| Formula | Space group | Case | Theory | Remark | Result | measured |
|---|---|---|---|---|---|---|
| MnTe | I4/m, #87 | - | HSE06 | - | calculated band gap 0.00 eV | MnTe (P63/mmc): band gap = 1.27 eV |
| Rh<sub>5</sub>NiAl<sub>6</sub> | Cmmm, #65 | - | r2SCAN | - | density of states within about 0.4 eV of the Fermi level 0.381 states/eV per atom; shear modulus (Hill average) 86.77 GPa; Young's modulus (Hill average) 228.4 GPa; Poisson's ratio (Hill average) 0.316; longitudinal speed of sound in a polycrystal 6.423 km/s; transverse speed of sound in a polycrystal 3.332 km/s | - |
| Ni<sub>6</sub>Al<sub>5</sub>Sn | Cmmm, #65 | - | r²SCAN+rVV10 | - | density of states within about 0.4 eV of the Fermi level 0.388 states/eV per atom | - |
| Nb4PbGaC2 | P-6m2 | - | r2SCAN | - | density of states within about 0.2 eV of the Fermi level 0.441 states/eV per atom | - |
| KAg3HfTe4 | P-43m | - | AM05 | - | calculated band gap 1.49 eV | - |
| C | C2/m, #12 | +0.5% uniaxial strain parallel to [100] | HSE06+BSE | - | binding energy of the lowest direct exciton 0.352 eV; refractive index at 589 nm with excitons 2.458 | unstrained C (diamond, Fd-3m): exciton binding energy = 80 meV, or 0.08 eV (free exciton), refractive index = 2.417 (visible light) |
| LaTaN2O | Fmmm | +1.5% biaxial strain in the (001) plane, other dimensions held | r2SCAN | - | calculated smallest direct gap 1.003 eV | unstrained LaTaN2O (alloy, Imma): band gap = 2.0 eV (optical measurement) |
| HfCoGa5 | P4/mmm | - | PBEsol | - | calculated band gap 0.00 eV | - |
| MnZnS<sub>2</sub> | P3m1, #156 | AFM, alternating (10-10) planes | LDA | doubtful: it includes the strain energy of another functional's geometry | energy relative to the ferromagnetic start -297.5 meV per Mn atom | - |
| La<sub>3</sub>Hg<sub>3</sub>Bi<sub>4</sub> | I-43d, #220 | - | MACE-MPA-0 (machine-learned potential) | - | longitudinal speed of sound in a polycrystal 2.582 km/s; transverse speed of sound in a polycrystal 1.162 km/s; elastic Debye temperature 124.6 K | - |
| EuRu<sub>2</sub>SiP | I4mm, #107 | - | PBEsol | - | net magnetic moment 1.34 μB/atom | - |
| BaAlGeH | P3m1, #156 | +1.5% uniaxial strain parallel to [0001] | TASK | - | hole mass (harmonic mean over directions) 0.913 m_e | - |
| 4H-SiC | P6<sub>3</sub>mc, #186 | - | evGW@r²SCAN | - | calculated band gap 3.45 eV | band gap = 3.26 eV (4H polytype) |
| MnSnS4 | P2/m | spins alternating (001) planes | BEEF-vdW | doubtful: it includes the strain energy of another functional's geometry | energy relative to the ferromagnetic start -4.89 meV per Mn atom | - |
| BaSrAgBi | F-43m, #216 | -1% isotropic strain within the (111) plane | r2SCAN | - | volume 34.5 Å³/atom | - |
| In<sub>3</sub>Ga<sub>2</sub>P<sub>4</sub>As | I-4m2, #119 | - | HSE06 | - | volume 24.0 Å³/atom | - |
| Hf<sub>2</sub>TaWC<sub>4</sub> | C2/m, #12 | - | SevenNet-0 (machine-learned potential) | - | volume 11.6 Å³/atom | - |
| K<sub>2</sub>CaMnV<sub>2</sub>O<sub>8</sub> | P-3m1, #164 | - | PET-OMat-S (machine-learned potential) | - | lowest optical phonon at the zone centre (negative if imaginary) -54.49 cm⁻¹ | - |
| Nb<sub>5</sub>Se<sub>4</sub> | I4/m, #87 | -1.5% uniaxial strain parallel to [100] | r2SCAN | - | volume 18.9 Å³/atom | - |
| Y<sub>4</sub>C<sub>3</sub> | R-3m, #166 | 4 GPa | SevenNet-0 (machine-learned potential) | - | volume 18.7 Å³/atom | - |
| Ca<sub>2</sub>CuInO<sub>3</sub>S | P4/nmm, #129 | with the lattice vectors of Sr<sub>2</sub>CuInO<sub>3</sub>S | HSE06 | - | calculated band gap 1.29 eV | - |
| Cu5In2 | Cccm | - | r²SCAN+rVV10 | - | density of states within about 0.4 eV of the Fermi level 0.301 states/eV per atom | - |
| Hf<sub>2</sub>ZrNi<sub>4</sub>Si<sub>4</sub> | Immm, #71 | -1% uniaxial strain parallel to [001] | PBEsol | - | volume 13.7 Å³/atom | - |
| IrCo<sub>5</sub>Al<sub>2</sub> | Amm2, #38 | - | PBEsol+DMFT | - | largest lasting moment of a d shell in the paramagnet 0.684 μB; largest instantaneous moment of a d shell 1.558 μB; mass enhancement of the quasiparticles 2.037 | - |
| TaSn<sub>2</sub>Pt<sub>2</sub>Se<sub>10</sub> | P-3m1, #164 | - | HSE06+D3(BJ) | - | density of states within about 0.4 eV of the Fermi level 0.151 states/eV per atom | - |
| Zr<sub>2</sub>CoPtCu<sub>2</sub>Ga<sub>2</sub> | P-4m2, #115 | - | PBEsol | - | formation energy -0.50 eV/atom | - |
| Pt<sub>2</sub>AgNiSi<sub>4</sub> | Pm, #6 | - | MACE-MPA-0 (machine-learned potential) | without LO-TO splitting | highest zone-center phonon frequency 363 cm-1 | - |
| Zr8Pt4Zn3Hg | Immm | +3% biaxial strain in the (001) plane | r2SCAN | - | calculated band gap 0.00 eV | - |
| Hf<sub>3</sub>PdCu<sub>2</sub>Zn<sub>3</sub> | P-62m, #189 | - | PBEsol | - | formation energy -0.33 eV/atom | - |
| Mg<sub>3</sub>CuN | Pm-3m, #221 | - | HSE06 | - | volume 15.1 Å³/atom | - |
| HfWTi<sub>2</sub>Si<sub>4</sub> | Pmm2, #25 | 6 GPa | vdW-DF3-opt2 | - | volume 14.9 Å³/atom | - |
| Ti2MoGe2 | P4/mbm | - | rMS-RPBEl | - | density of states within about 0.2 eV of the Fermi level 0.377 states/eV per atom | - |